How well do first-principles methods describe C2H4N6O (Pnn2)?

Volume
- calculated, r2SCAN+rVV10: 9.5 Å³/atom
- measured: 9.98 Å³/atom (93 K, diffraction)